SevenNet-l3i5 (machine-learned potential) gives Rb2InBiCl6 (space group R3) a modulus of rigidity (Hill average) of 2.07 GPa, an aggregate Young's modulus Y (VRH) of 5.94 GPa, an elastic stiffness coefficient c11 of 19.87 GPa, an elastic stiffness coefficient c12 of 17.75 GPa, an elastic stiffness coefficient c13 of 12.53 GPa and an elastic stiffness coefficient c33 of 14.53 GPa.

DFT-PBEsol gives hcp Fe (space group P63/mmc) (remark: doubtful: two programs disagree under PBEsol) a modulus of rigidity (Hill average) of 209.7 GPa, an aggregate Young's modulus Y (VRH) of 518.5 GPa, an elastic stiffness coefficient c11 of 610.8 GPa, an elastic stiffness coefficient c33 of 680.8 GPa, a Poisson's ratio from the Hill-averaged bulk and shear moduli of 0.236 and a longitudinal sound velocity vl (polycrystalline) of 8.006 km s⁻¹. When Fe (Im-3m) is measured, the Poisson's ratio is 0.286 (298 K, approximate) and the longitudinal speed of sound is 5.9 km/s (isotropic material). When Fe (alpha, bcc, Im-3m) is measured, the shear modulus is 80.26 GPa. When Fe (bcc, Im-3m) is measured, the Young's modulus is 200 GPa (average).

SevenNet-l3i5 (machine-learned potential) predicts that YAl2InO6 (space group R-3) has a modulus of rigidity (Hill average) of 63.70 GPa, an aggregate Young's modulus Y (VRH) of 164.1 GPa, an elastic stiffness coefficient c11 of 278.9 GPa, an elastic stiffness coefficient c12 of 105.8 GPa, an elastic stiffness coefficient c13 of 59.25 GPa and an elastic stiffness coefficient c33 of 189.5 GPa.

DFT-PBEsol predicts that zircon-type YVO4 has a modulus of rigidity (Hill average) of 50.71 GPa, an aggregate Young's modulus Y (VRH) of 135.6 GPa, an elastic stiffness coefficient c11 of 248.2 GPa, an elastic stiffness coefficient c12 of 50.75 GPa, an elastic stiffness coefficient c13 of 87.22 GPa and an elastic stiffness coefficient c33 of 316.1 GPa. Experimentally, it has a Young's modulus of 133 GPa, a C11 of 244.5 GPa (zircon, 300 K, ultrasonic), a C12 of 48.9 GPa, a C13 of 81.2 GPa and a C33 of 313.7 GPa (zircon, 300 K, ultrasonic).

MACE-MPA-0 (machine-learned potential) gives Ti6Sn2O (space group P-3m1) a modulus of rigidity (Hill average) of 52.67 GPa, an aggregate Young's modulus Y (VRH) of 140.0 GPa, an elastic stiffness coefficient c11 of 203.9 GPa, an elastic stiffness coefficient c12 of 105.9 GPa, an elastic stiffness coefficient c13 of 90.88 GPa and an elastic stiffness coefficient c33 of 247.8 GPa.

MACE-MPA-0 (machine-learned potential) predicts that Y3Ag4InS8 (space group C2/m) has a modulus of rigidity (Hill average) of 9.05 GPa, an aggregate Young's modulus Y (VRH) of 25.57 GPa, a Poisson's ratio from the Hill-averaged bulk and shear moduli of 0.412, a longitudinal sound velocity vl (polycrystalline) of 3.835 km s⁻¹, a transverse wave speed cT in a polycrystalline solid of 1.482 km s⁻¹ and an elastic-constant Debye temperature TD of 166.9 K.

SevenNet-0 (machine-learned potential) predicts that AgLaZnIn2 (space group I4mm) has a modulus of rigidity (Hill average) of 13.74 GPa, an aggregate Young's modulus Y (VRH) of 38.20 GPa, an elastic stiffness coefficient c11 of 69.50 GPa, an elastic stiffness coefficient c12 of 43.11 GPa, an elastic stiffness coefficient c13 of 55.20 GPa and an elastic stiffness coefficient c33 of 94.52 GPa.

MACE-MPA-0 (machine-learned potential) gives B3PAsSb (space group P3m1) a modulus of rigidity (Hill average) of 63.63 GPa, an aggregate Young's modulus Y (VRH) of 166.5 GPa, an elastic stiffness coefficient c11 of 230.3 GPa, an elastic stiffness coefficient c12 of 97.54 GPa, an elastic stiffness coefficient c13 of 92.73 GPa and an elastic stiffness coefficient c33 of 281.6 GPa.

PET-OMat-S (machine-learned potential) gives Zr5Cr (space group Cmmm) (remark: doubtful: it relaxed to a cell whose proportions differ from the given one's by over 8%) a modulus of rigidity (Hill average) of 30.64 GPa, an aggregate Young's modulus Y (VRH) of 82.54 GPa, a Poisson's ratio from the Hill-averaged bulk and shear moduli of 0.347, a longitudinal sound velocity vl (polycrystalline) of 4.449 km s⁻¹, a transverse wave speed cT in a polycrystalline solid of 2.153 km s⁻¹ and an elastic-constant Debye temperature TD of 260.0 K.

SevenNet-0 (machine-learned potential) gives ordered Ba0.5Sr0.25Ca0.25Te (space group Cmmm) a modulus of rigidity (Hill average) of 12.14 GPa, an aggregate Young's modulus Y (VRH) of 31.95 GPa, a highest zone-center phonon frequency of the computed cell of 119.8 cm-1, a mixing enthalpy with respect to Cmmm Ba3CaTe4 and Cmmm Sr3CaTe4 of 25.4 meV/atom, a Poisson's ratio from the Hill-averaged bulk and shear moduli of 0.316 and a longitudinal sound velocity vl (polycrystalline) of 3.080 km s⁻¹.

DFT-PBEsol gives Zn2PbSeS3 (space group Cm) a modulus of rigidity (Hill average) of 20.24 GPa, an aggregate Young's modulus Y (VRH) of 50.99 GPa, a Poisson's ratio from the Hill-averaged bulk and shear moduli of 0.259, a longitudinal sound velocity vl (polycrystalline) of 3.432 km s⁻¹ and a transverse wave speed cT in a polycrystalline solid of 1.956 km s⁻¹.

MACE-MPA-0 (machine-learned potential) predicts that CrAu5 (space group P2/m) (remark: not the ground state) has a modulus of rigidity (Hill average) of 26.64 GPa, an aggregate Young's modulus Y (VRH) of 74.88 GPa, a Poisson's ratio from the Hill-averaged bulk and shear moduli of 0.406, a longitudinal sound velocity vl (polycrystalline) of 3.221 km s⁻¹, a transverse wave speed cT in a polycrystalline solid of 1.284 km s⁻¹ and an elastic-constant Debye temperature TD of 166.0 K.

SevenNet-l3i5+D3(BJ) (machine-learned potential) predicts that YGaCO (space group R-3m) has a modulus of rigidity (Hill average) of 78.53 GPa, an aggregate Young's modulus Y (VRH) of 200.5 GPa, an elastic stiffness coefficient c11 of 262.5 GPa, an elastic stiffness coefficient c12 of 90.92 GPa, an elastic stiffness coefficient c13 of 101.2 GPa and an elastic stiffness coefficient c33 of 234.5 GPa.

PET-OMat-S+D3(BJ) (machine-learned potential) gives ordered LiAl0.5Ga0.5S1.5Se0.5 (space group P1) a modulus of rigidity (Hill average) of 21.60 GPa, an aggregate Young's modulus Y (VRH) of 56.35 GPa, a highest zone-center phonon frequency of the computed cell of 435.2 cm-1, a mixing enthalpy with respect to C2 Li2Ga2S3Se and C2 Li2Al2S3Se of 0.684 meV/atom, a Poisson's ratio from the Hill-averaged bulk and shear moduli of 0.304 and a longitudinal sound velocity vl (polycrystalline) of 5.102 km s⁻¹.

MACE-MPA-0 (machine-learned potential) predicts that AuCdAlTe3 (space group Cm) has a modulus of rigidity (Hill average) of 12.42 GPa, an aggregate Young's modulus Y (VRH) of 33.92 GPa, a Poisson's ratio from the Hill-averaged bulk and shear moduli of 0.365, a longitudinal sound velocity vl (polycrystalline) of 3.111 km s⁻¹, a transverse wave speed cT in a polycrystalline solid of 1.433 km s⁻¹ and an elastic-constant Debye temperature TD of 150.0 K.

PET-OMAD-S (machine-learned potential) predicts that Na4SeS (space group P4/mmm) has a modulus of rigidity (Hill average) of 15.15 GPa, an aggregate Young's modulus Y (VRH) of 37.80 GPa, a highest zone-center phonon frequency of the computed cell of 230.5 cm-1, a mixing enthalpy with respect to Fm-3m Na2S and Fm-3m Na2Se of 3.909 meV/atom, a Poisson's ratio from the Hill-averaged bulk and shear moduli of 0.248 and a longitudinal sound velocity vl (polycrystalline) of 4.435 km s⁻¹.

EAM (force field) predicts that Zr3NiAuCuAl3 (space group P-6) has a modulus of rigidity (Hill average) of 16.00 GPa, an aggregate Young's modulus Y (VRH) of 45.76 GPa, an elastic stiffness coefficient c11 of 119.6 GPa, an elastic stiffness coefficient c12 of 95.21 GPa, an elastic stiffness coefficient c13 of 112.2 GPa and an elastic stiffness coefficient c33 of 129.5 GPa.

MACE-MPA-0 (machine-learned potential) gives BaSrHf3S8 (space group Cm) a modulus of rigidity (Hill average) of 17.08 GPa, an aggregate Young's modulus Y (VRH) of 46.09 GPa, a highest zone-center phonon frequency of the computed cell of 341.3 cm-1, a Poisson's ratio from the Hill-averaged bulk and shear moduli of 0.349, a longitudinal sound velocity vl (polycrystalline) of 3.887 km s⁻¹ and a transverse wave speed cT in a polycrystalline solid of 1.872 km s⁻¹.

PET-MAD-S 1.6 (machine-learned potential) predicts that Y2AlN3 (space group P-3m1) (same cell size and shape as Sc2AlN3) has a modulus of rigidity (Hill average) of 190.3 GPa, an aggregate Young's modulus Y (VRH) of 484.9 GPa, an elastic stiffness coefficient c11 of 579.7 GPa, an elastic stiffness coefficient c12 of 241.0 GPa, an elastic stiffness coefficient c13 of 253.8 GPa and an elastic stiffness coefficient c33 of 565.2 GPa.

SevenNet-0 (machine-learned potential) predicts that ordered SrZn0.5Cd0.5OS (space group Cm) has a modulus of rigidity (Hill average) of 26.50 GPa, an aggregate Young's modulus Y (VRH) of 68.97 GPa, a Poisson's ratio from the Hill-averaged bulk and shear moduli of 0.301, a longitudinal sound velocity vl (polycrystalline) of 4.632 km s⁻¹, a transverse wave speed cT in a polycrystalline solid of 2.471 km s⁻¹ and an elastic-constant Debye temperature TD of 295.7 K.

PET-OMat-S+D3(BJ) (machine-learned potential) gives ordered Mg0.2Cd0.2Zn0.6Se (space group R3m) a modulus of rigidity (Hill average) of 19.99 GPa, an aggregate Young's modulus Y (VRH) of 53.59 GPa, an elastic stiffness coefficient c11 of 87.61 GPa, an elastic stiffness coefficient c12 of 40.55 GPa, an elastic stiffness coefficient c13 of 36.98 GPa and an elastic stiffness coefficient c33 of 101.3 GPa.

PET-OMAD-S (machine-learned potential) gives CuAu-type CuGaS2 a modulus of rigidity (Hill average) of 33.72 GPa, an aggregate Young's modulus Y (VRH) of 89.17 GPa, an elastic stiffness coefficient c11 of 138.1 GPa, an elastic stiffness coefficient c12 of 42.59 GPa, an elastic stiffness coefficient c13 of 69.89 GPa and an elastic stiffness coefficient c33 of 112.1 GPa.

PET-OMat-S (machine-learned potential) predicts that Rb4Li4Te3Se (space group I4mm) has a modulus of rigidity (Hill average) of 11.01 GPa, an aggregate Young's modulus Y (VRH) of 27.33 GPa, a highest zone-center phonon frequency of the computed cell of 317.1 cm-1, a mixing enthalpy with respect to P4/nmm RbLiTe and P4/nmm RbLiSe of 6.855 meV/atom, a Poisson's ratio from the Hill-averaged bulk and shear moduli of 0.242 and a longitudinal sound velocity vl (polycrystalline) of 2.981 km s⁻¹.

PET-OMat-S (machine-learned potential) gives ordered Cd0.5Hg0.5Se0.25Te0.75 (space group P3m1) a modulus of rigidity (Hill average) of 13.16 GPa, an aggregate Young's modulus Y (VRH) of 35.05 GPa, an elastic stiffness coefficient c11 of 53.63 GPa, an elastic stiffness coefficient c12 of 28.91 GPa, an elastic stiffness coefficient c13 of 21.64 GPa and an elastic stiffness coefficient c33 of 61.86 GPa.